Simulation summary

With r2SCAN meta-GGA, we obtain for Bi substituting for S (next to 4 Cd) in CdHgS2 in P3m1 (1 in 16) (remark: doubtful: the moment doesn't fit the electron count, so bands are partly filled on this k-mesh) a calculated energy separation between the highest filled and lowest empty states of 0.000 eV. Calculations on Pt substituting for W in 2H-WSe2 in P63/mmc (1 in 8) with evGW0@r2SCAN yield a calculated widest band gap in the vicinity of the Fermi level of 0.626 eV and a calculated energy separation between the highest filled and lowest empty states of 0.626 eV. When WSe2 (P63/mmc) is measured, the band gap is 1.2 eV (n-type). With DFT-LDA, we obtain for a neutral Zn vacancy (site 2 of 2) in MgSn3Zn2O6 in Cm (24-atom cell, from the pure elements) (remark: doubtful: it includes the strain energy of another functional's geometry) a formation enthalpy of 4.52 eV. With DFT (PBEsol), we obtain for the (110) surface of Zr3Te in P4/mmm (7.8 Å film) a calculated E_gap of 0.00 eV. With DFT (PBEsol), we obtain for the (001) surface of PbTe2 in Pa-3 (11.4 Å film) a VBM depth below vacuum of 4.21 eV. Calculations on face-centered cubic Au with MGGAC yield a density of electronic states g(E) within roughly 0.4 eV on either side of the Fermi level of 0.272 states/eV per atom. Calculations on a (110) film of ScAuAg (about 7 Å thick) with WC yield a WF of 4.15 eV. With DFT (PBEsol), we obtain for ordered Cd₀.₂₅Zn₀.₇₅Se₀.₅Te₀.₅(112̄0) in #160 (4.2-Å-thick slab) a calculated E_gap of 2.23 eV. Calculations on HfS₂ in #166 with rVV10 yield a conduction-band effective mass of 0.54 mₑ. With Stillinger-Weber (force field), we obtain for Cd3ZnTe4 in I-42m a cell volume per atom of 32.5 Å³/atom. Calculations on neutral Bi on the Sc site (site 3 of 3) in Sc₄BiSe₃ in #47 (32-atom host supercell) with DFT (PBEsol) yield a density of electronic states g(E) within roughly 0.4 eV on either side of the Fermi level of 0.556 states/eV per atom. Calculations on InAl₂P₂As(100) in #119 (8.0-Å-thick slab) with r2SCAN meta-GGA yield a surface formation energy of 0.85 J m⁻². Calculations on PbSb2O6 in P-31m with HSE06 hybrid DFT yield a calculated E_gap of 3.37 eV. In the lab, it shows an optical gap of 3.54 eV (taking the edge as indirect, at an unstated temperature, by diffuse reflectance, on a powder). With vdW-DF-C09, we obtain for a neutral In vacancy (site 5 of 6) in In6AlP4As3 in Cm (42-atom cell) (remark: doubtful) a M_tot per cell of 0.949 μB. Calculations on ordered PbSe₀.₃₇₅Te₀.₆₂₅ in #10 with DFT-LDA (remark: doubtful: it includes the strain energy of another functional's geometry) yield a formation energy of -0.38 eV/atom. Calculations on Mg incorporated on the In sublattice (site 7 of 7) in ordered In₀.₈₇₅Al₀.₁₂₅Sb in #1 (1 of 14 replaced) with DFT (PBEsol) (remark: doubtful) yield a substitution energy E_sub of -0.08 eV. With r2SCAN meta-GGA, we obtain for the (0001) surface of Li2ZnSi in P63/mmc (4.1 Å film) a surface formation energy of 0.43 J m⁻². Calculations on ordered PtTeSe₁.₅S₂.₅ in #1 with r2SCAN meta-GGA (remark: doubtful: it includes the strain energy of another functional's geometry) yield a formation energy referenced to the C2/m phases of PtTeSe₄ and PtTeS₄ of -0.324 meV/atom. Calculations on vanadium incorporated on the Nb sublattice in B-Nb₂O₅ in #15 (1 of 8 replaced) with mBEEF (remark: doubtful: it includes the strain energy of another functional's geometry) yield a substitution energy E_sub of 1.99 eV. Calculations on a neutral Se vacancy (site 2 of 5) in HfPt3S3Se5 in Cm (24-atom cell, from the pure elements) with rVV10 (remark: doubtful: it relaxed to a cell whose proportions differ from the given one's by over 8%) yield a formation enthalpy of 1.56 eV. Calculations on HfBiTe in #166 with optB88-vdW (remark: doubtful: it includes the strain energy of another functional's geometry) yield a formation energy of -0.38 eV/atom. Calculations on RbTlS(110) in #12 (16.8-Å-thick slab) with HISS yield an EA of 2.08 eV. Calculations on the (100) surface of Tl5Br4I in C2/m (6.8 Å film) with DFT (PBEsol) yield a surface formation energy of 0.20 J m⁻². With CHGNet 0.3.0 (machine-learned potential), we obtain for the (010) surface of Ti3C2O in C2/m (13.6 Å film) a surface formation energy of 1.49 J m⁻².